r2SCAN+rVV10 gives silicon diselenide (SiSe₂) (Pna2₁, no. 33) an E_f of -0.5 eV atom⁻¹. Measurements on SiSe2 (Ibam) find a formation enthalpy of -180 kJ/mol, or -0.61 eV/atom (298 K, thermochemical tables).
DFT-r2SCAN gives A-type praseodymium(III) oxide (P3̄m1, no. 164) an E_f of -3.5 eV atom⁻¹. In the lab, it shows a formation enthalpy of -1810 kJ/mol (powder, 298 K, solution calorimetry).
r2SCAN+D4 predicts that MoSe₄W (P6̄m2, no. 187) has an E_f of -0.7 eV atom⁻¹.
DFT-r2SCAN predicts that B₂Ti₂Zn (I4₁/amd, no. 141) has an E_f of -0.8 eV atom⁻¹.
DFT-r2SCAN predicts that NiCr2Se4 (C2/m) has an E_f of -0.7 eV atom⁻¹.
DFT-r2SCAN gives BBeMo (Pmmm, no. 47) an E_f of -0.4 eV atom⁻¹.
DFT-r2SCAN predicts that NiPbSnSr (Cmcm, no. 63) has an E_f of -0.5 eV atom⁻¹.
r2SCAN+rVV10 gives LiTe₂Y (R3̄m, no. 166) an E_f of -1.5 eV atom⁻¹.
r2SCAN+U predicts that AlFeLa₂O₆ (R3̄, no. 148) has an E_f of -3.3 eV atom⁻¹.
r2SCAN+rVV10 gives Ag₂As₂Ba (I4/mmm, no. 139) an E_f of -0.6 eV atom⁻¹.
DFT-HSE06 predicts that tetragonal bismuth oxybromide has an E_f of -1.1 eV atom⁻¹. Experimentally, it has a formation enthalpy of -297 kJ/mol, or -1.03 eV/atom.
r2SCAN+rVV10 gives Ba3N2 (R-3c) an E_f of -0.6 eV atom⁻¹. As measured, Ba3N2 (phase not stated) has a formation enthalpy of -0.755 eV/atom (298 K).
DFT-r2SCAN gives Bi₂PbPd₂ (I4/mmm, no. 139) an E_f of -0.2 eV atom⁻¹.
r2SCAN+rVV10 gives K2PdH5 (P4/mmm) an E_f of -0.3 eV atom⁻¹.
r2SCAN+D4 gives tetragonal scheelite BiVO4 (I41/a) an E_f of -2.2 eV atom⁻¹.
r2SCAN+rVV10 predicts that BaI₆In₂Tl₂ (I4/mmm, no. 139) has an E_f of -1.0 eV atom⁻¹.